First-principles data

magnesium oxide by DFT-r2SCAN => shear modulus G 135 GPa, elastic modulus 319 GPa [measured: shear modulus = 131 GPa, Young's modulus = 300 GPa (298 K)]